Within LDA, Nb3Ru (space group Pm-3n, no. 223) is found to have a volume of 16.2 Å3/atom. Within MS-B86bl, SrLaAg2Ga2 (space group P-3m1, no. 164) (-1.2% uniaxial strain along [11-20]) is found to have a volume of 25.4 Å3/atom. BaZrN2O8 (space group P-3m1, no. 164) was studied in r2SCAN, where its volume equals 13.5 Å3/atom. Experimentally, AuSb2 (Fm-3m) has a volume of 24.57 Å³/atom (diffraction). gold diantimonide (AuSb2) (space group Pnnm, no. 58) was studied in PBEsol, where its volume equals 25.9 Å3/atom. LuIn2AuO6 (space group P-1, no. 2) was studied in optB88-vdW, where its volume equals 13.1 Å3/atom. Ag3TeSe3Br (space group R3m, no. 160) was studied in r2SCAN, where its volume equals 28.6 Å3/atom. Within rVV10, Pb2SnBr6 (space group R-3m, no. 166) (at 2 GPa) is found to have a volume of 32.5 Å3/atom. Hf2NbSe2Te4 (space group P3m1) (+0.5% uniaxial strain along [11-20]) was studied in r2SCAN+D3(BJ), where its volume equals 27.6 Å3/atom. Within MACE-MPA-0 (machine-learned potential), Y2ZnIn (space group P4/mmm, no. 123) (+2.4% uniaxial strain along [001]) is found to have a volume of 25.0 Å3/atom. ZnGePAs (space group R3m) (at 4 GPa) was studied in HSE06, where its volume equals 20.6 Å3/atom. Within rev-vdW-DF2, HfSn2Se6 (space group R-3, no. 148) (+3.6% uniaxial strain along [11-20]) is found to have a volume of 26.7 Å3/atom. Ag2In2Se3Te (space group C2) was studied in PBEsol, where its volume equals 28.6 Å3/atom. Within r2SCAN, In2Al2P3As (space group P-4m2, no. 115) (-1.5% uniaxial strain along [110]) is found to have a volume of 23.5 Å3/atom. Within r2SCAN+D3(BJ), NbMoSSe3 (space group P3m1, no. 156) is found to have a volume of 20.6 Å3/atom. Within BEEF-vdW, Pb2P2Te5 (space group P-3m1, no. 164) is found to have a volume of 30.8 Å3/atom. Within vdW-DF-C09, Ca2Sn3O8 (space group C2/m, no. 12) (at 15 GPa) is found to have a volume of 12.6 Å3/atom. LaRu2In2B (space group P4/mmm) was studied in SCAN, where its volume equals 18.5 Å3/atom. Within LDA, Si5C (space group P3m1) is found to have a volume of 16.1 Å3/atom. NaPbIrH6 (space group P3m1) was studied in PBEsol, where its volume equals 11.3 Å3/atom. Within HSE12s, Ti2Ag (space group I4/mmm, no. 139) (-0.5% uniaxial strain along [001]) is found to have a volume of 17.1 Å3/atom. SrPb4S5 (space group Immm) was studied in HSE06, where its volume equals 26.8 Å3/atom. Within TM, LiIrAs2O6 (space group R3, no. 146) (remark: doubtful: it relaxed to a cell whose proportions differ from the given one's by over 8%) is found to have a volume of 11.2 Å3/atom. Within r2SCAN, GaSbSSe3 (space group P1, no. 1) is found to have a volume of 29.4 Å3/atom. Within r2SCAN, InSc3O6 (space group R-3) is found to have a volume of 12.7 Å3/atom.